Calculated properties

With r2SCAN+rVV10, we obtain for NiTe2O6F2 (P-3) (on the lattice of PtTe2O6F2) a net moment of 0.2 μB/atom.
With hybrid DFT (HSE06), we obtain for SrV2MoO8 (C2/m, no. 12) (-2.25% biaxial strain parallel to (010), zero out-of-plane strain) a net moment of 0.2 μB/atom.
With DFT (r2SCAN), we obtain for BaCaMnCoO5 (I4/mmm, no. 139) a net moment of 0.8 μB/atom.
With optB88-vdW, we obtain for KVHFI2 (Pmmm, no. 47) a net moment of 0.3 μB/atom.
With DFT (LDA), we obtain for VMo2S4Te2 (P3m1, no. 156) a net moment of 0.1 μB/atom.
With LDA+SOC, we obtain for CuFeSb (P4/nmm, no. 129) a net moment of 0.6 μB/atom. Experiment gives it a saturation moment per atom of 0.5667 μB (polycrystal, 2 K, SQUID magnetometry).
Calculations on Mn4CoPdNi2 (Cmmm, no. 65) (under an applied pressure of 10 GPa) with DFT-PBEsol yield a net moment of 0.1 μB/atom.
With DFT-PBEsol, we obtain for MoCo3 (P-6m2, no. 187) a net moment of 1.0 μB/atom.
Calculations on FeRh2In (P4/mmm, no. 123) with WC yield a net moment of 1.0 μB/atom.
With DFT-PBEsol, we obtain for Fe3Rh2PdNi6 (Pmm2, no. 25) a net moment of 1.2 μB/atom.
With SOGGA, we obtain for Cr7Sn (I4/mmm, no. 139) (remark: doubtful) a net moment of 0.2 μB/atom.
With DFT-PBEsol, we obtain for Hf2FeIr (P4/mmm, no. 123) a net moment of 0.2 μB/atom.
Calculations on Ta5Fe4Cu (P4/mmm) (on the lattice of Hf5Fe4Cu) with HSEsol yield a net moment of 0.5 μB/atom.
Calculations on TaIrCo4 (F-43m, no. 216) with HISS yield a net moment of 1.2 μB/atom.
Calculations on FeCo2Ga (P4/mmm, no. 123) with DFT-PBEsol yield a net moment of 1.2 μB/atom. Measurements on FeCo2Ga (Fm-3m) find a saturation moment per atom of 1.3 μB (low temperature compared to Tc, SQUID magnetometry).
With hybrid DFT (HSE06), we obtain for Ta5Mn4Fe (P4/mmm, no. 123) a net moment of 0.1 μB/atom.
Calculations on Ca2MnI6 (P-31m, no. 162) (under an applied pressure of 2 GPa) with rMGGAC yield a net moment of 0.6 μB/atom.
Calculations on LaCoZn3 (Pm-3m, no. 221) with DFT-PBEsol yield a net moment of 0.0 μB/atom.
With HISS, we obtain for Fe13Ge3 (Pm-3m, no. 221) a net moment of 2.2 μB/atom.
With DFT-PBEsol, we obtain for Co3PtNi2 (P2/m) a net moment of 1.1 μB/atom.
With r2SCANh, we obtain for CoMn2NbO6 (P1) a net moment of 0.2 μB/atom.
Calculations on CoPt5 (C2/m, no. 12) (under an applied pressure of 16 GPa) with AM05 yield a net moment of 0.5 μB/atom.
Calculations on UNiBi2 (P4/nmm, no. 129) with DFT (r2SCAN) (remark: not the ground state) yield a net moment of 0.6 μB/atom.
With PBEsol+SOC, we obtain for Ag2FeCuP2O8 (P-4) a net moment of 0.3 μB/atom.